Calculated properties

MnPd3 (Pm-3m), on the lattice of MnNi3 by PET-OMat-S (machine-learned potential) (remark: without LO-TO splitting) -> highest Γ-point phonon frequency 368 cm^-1
Sc3Te2Se (P-3m1), -1.5% uniaxial strain along [0001] by MACE-MPA-0 (machine-learned potential) (remark: without LO-TO splitting) -> highest Γ-point phonon frequency 200 cm^-1
trigonal TaSi5C4Ge2 (P3m1, no. 156) by SevenNet-0 (machine-learned potential) (remark: without LO-TO splitting) -> highest Γ-point phonon frequency 804 cm^-1
tetragonal LiCu2SbS4 (I-42m, no. 121), at the lattice parameters of LiCu2BiS4 by r2SCAN (remark: without LO-TO splitting) -> highest Γ-point phonon frequency 359 cm^-1
tetragonal In2BiAs (I-42d, no. 122) by PET-OMAD-S (machine-learned potential) (remark: without LO-TO splitting) -> highest Γ-point phonon frequency 206 cm^-1
rhombohedral ordered In0.25Ga0.75Te0.5Se0.5 (R3m, no. 160), biaxially strained by +1% in the (0001) plane, cell otherwise fixed by r2SCAN+D3(BJ) (remark: without LO-TO splitting) -> highest Γ-point phonon frequency 286 cm^-1
cubic Pt7Ni (Fm-3m, no. 225), biaxially strained by -1% in the (001) plane by MACE-MPA-0 (machine-learned potential) (remark: without LO-TO splitting) -> highest Γ-point phonon frequency 202 cm^-1
trigonal ordered PbHg0.5Zn1.5Te3 (P3m1, no. 156) by MACE-MPA-0 (machine-learned potential) (remark: without LO-TO splitting) -> highest Γ-point phonon frequency 165 cm^-1
rhombohedral Zr2ZnC (R-3m, no. 166) by PBEsol (remark: without LO-TO splitting) -> highest Γ-point phonon frequency 562 cm^-1
tetragonal HfCoGe2 (P4/nmm, no. 129) by PET-OMat-S (machine-learned potential) (remark: without LO-TO splitting) -> highest Γ-point phonon frequency 291 cm^-1
CuAl2Se3Cl (Cm) by SevenNet-0 (machine-learned potential) (remark: without LO-TO splitting) -> highest Γ-point phonon frequency 450 cm^-1
rhombohedral AlZn3 (R-3m, no. 166), biaxially strained by -3% in the (0001) plane by r2SCAN (remark: without LO-TO splitting) -> highest Γ-point phonon frequency 264 cm^-1
ScZr2MgN (P4/mmm), +0.8% biaxial strain in the (001) plane by HSE06 (remark: without LO-TO splitting) -> highest Γ-point phonon frequency 529 cm^-1
RbLiZrF6 (P312) by r2SCAN+D3(BJ)-ATM (remark: without LO-TO splitting) -> highest Γ-point phonon frequency 579 cm^-1
C54 NbSi2 (Fddd) by PBEsol (remark: without LO-TO splitting) -> highest Γ-point phonon frequency 413 cm^-1
BeCd2Zn5Se8 (R3m) by r2SCAN (remark: without LO-TO splitting) -> highest Γ-point phonon frequency 532 cm^-1
rhombohedral NbSn2S6 (R-3, no. 148) by HSE06+D3(BJ) (remark: without LO-TO splitting) -> highest Γ-point phonon frequency 359 cm^-1
Bi2O2Se (I4/mmm), +2% biaxial strain in the (100) plane by LDA (remark: without LO-TO splitting) -> highest Γ-point phonon frequency 440 cm^-1
rhombohedral Lu3Se2SF3 (R32, no. 155) by PET-MAD-S 1.6+D3(BJ) (machine-learned potential) (remark: without LO-TO splitting) -> highest Γ-point phonon frequency 377 cm^-1
orthorhombic Hf2MoN3 (Immm, no. 71) by PBEsol (remark: without LO-TO splitting) -> highest Γ-point phonon frequency 549 cm^-1
rhombohedral Ir4Fe (R-3m, no. 166) by r2SCAN (remark: without LO-TO splitting) -> highest Γ-point phonon frequency 280 cm^-1
HfSi3CGe3 (Pmm2) by HSEsol (remark: without LO-TO splitting) -> highest Γ-point phonon frequency 699 cm^-1
CsKCaBrI3 (Imm2) by HISS (remark: without LO-TO splitting) -> highest Γ-point phonon frequency 221 cm^-1
hexagonal YPdP (P6_3/mmc, no. 194) by HISS (remark: without LO-TO splitting) -> highest Γ-point phonon frequency 310 cm^-1
Ga2Al3P5 (I-4m2) by r2SCAN (remark: without LO-TO splitting) -> highest Γ-point phonon frequency 478 cm^-1
monoclinic MgCd2PbSSe3 (Pm, no. 6), at the lattice parameters of MgCd2HgSSe3 by PBEsol (remark: without LO-TO splitting) -> highest Γ-point phonon frequency 361 cm^-1
NiAl4 (R-3m) by r2SCAN (remark: without LO-TO splitting) -> highest Γ-point phonon frequency 351 cm^-1
rhombohedral Be2Cd3STe4 (R3m, no. 160) by PBEsol (remark: without LO-TO splitting) -> highest Γ-point phonon frequency 502 cm^-1
InGa4P5 (I-4) by PBEsol (remark: without LO-TO splitting) -> highest Γ-point phonon frequency 376 cm^-1
trigonal Ca2SF2 (P-3m1, no. 164), +4.5% [0001]/[1-100] shear strain by r2SCAN (remark: without LO-TO splitting) -> highest Γ-point phonon frequency 336 cm^-1
orthorhombic Rh3Pd3Zn3InGa2 (Cmm2, no. 35), external pressure of 8 GPa by MACE-MPA-0 (machine-learned potential) (remark: without LO-TO splitting) -> highest Γ-point phonon frequency 242 cm^-1
rhombohedral Sc2O3 (R-3, no. 148), at the lattice parameters of In2O3 by PBEsol (remark: without LO-TO splitting) -> highest Γ-point phonon frequency 556 cm^-1 [experimental value: unstrained Sc2O3 (Ia-3): highest zone-centre phonon = 669 cm⁻¹ (powder, Raman)]